{"compound": "AlB2-type ScB2", "system": "(0001) plane strained biaxially by +1.6%", "method": "PBEsol", "lowest optical phonon frequency at Γ (imaginary shown as negative) [cm⁻¹]": 416.6}
{"compound": "MoLaN2", "space_group": "P4/mmm", "method": "LDA", "cell volume per atom [Å³/atom]": 14}
{"compound": "Cr2Sr2OSe2F2", "space_group": "I4/mmm", "system": "at 12 GPa", "method": "HSE12s", "magnetization M [Bohr magnetons per atom]": 0.9}
{"compound": "GaFeGe", "space_group": "F-43m", "method": "r2SCAN-L", "calculated E_gap [eV]": 0.0}
{"compound": "Nb2LuYO8", "space_group": "C2", "method": "PBEsol", "E_form [eV/atom]": -3.2}
{"compound": "VSb2", "space_group": "I4/mcm", "system": "-3% biaxial strain in the (110) plane", "method": "r2SCAN+D3(BJ)", "cell volume per atom [Å³/atom]": 19, "observed": "unstrained VSb2 (I4/mcm): volume 20.18 Å³/atom (293 K, diffraction)"}
{"compound": "In2SiSTe2", "space_group": "P3m1", "method": "HSE06", "lowest optical phonon frequency at Γ (imaginary shown as negative) [cm⁻¹]": 38.64}
{"compound": "Sr4Br3ClI4", "space_group": "P1", "method": "rVV10", "electron effective mass [m0]": 0.31}
{"compound": "Ga2AlPd3O6", "space_group": "C2/m", "method": "LDA (VWN)", "electronic DOS in a window of about ±0.4 eV centered on the Fermi energy [states/eV per atom]": 0.184}
{"compound": "TaLi3O4", "space_group": "C2/m", "method": "MACE-MPA-0 (machine-learned potential)", "cell volume per atom [Å³/atom]": 10, "observed": "TaLi3O4 (C2/c): volume 9.43 Å³/atom (293 K, diffraction)"}
{"compound": "Y2LuCd3", "space_group": "P-3m1", "method": "r2SCAN", "electronic DOS in a window of about ±0.4 eV centered on the Fermi energy [states/eV per atom]": 0.735, "enthalpy of mixing ΔH_mix from the Pm-3m end members YCd and LuCd [meV atom⁻¹]": -0.633}
{"compound": "BeZnTe2", "space_group": "Pmc21", "method": "PET-OMat-S+D3(BJ) (machine-learned potential)", "cell volume per atom [Å³/atom]": 25}
{"compound": "Sr6S5Se", "space_group": "C2/m", "system": "(001) plane strained biaxially by +1.5%", "method": "MACE-MPA-0 (machine-learned potential)", "strain energy [meV atom⁻¹]": 3.452, "average in-plane stress (tensile positive) [GPa]": 1.275}
{"compound": "Al3NiTi2", "space_group": "R-3m", "method": "HISS", "remark": "doubtful: a missing or small moment may come from starting with too little spin, or none; without LO-TO splitting", "highest phonon wavenumber at q = 0 (without LO–TO splitting) [cm⁻¹]": 546}
{"compound": "TiS", "space_group": "P-6m2", "system": "sheared by +2.25% between the [1-100] and [0001] axes", "method": "r2SCAN", "lowest optical phonon frequency at Γ (imaginary shown as negative) [cm⁻¹]": 315.3}
{"compound": "kesterite-type ZnCu2GeTe4", "system": "(110) plane strained biaxially by +1%", "method": "LDA", "strain energy [meV atom⁻¹]": 1.748, "average in-plane stress (tensile positive) [GPa]": 1.066}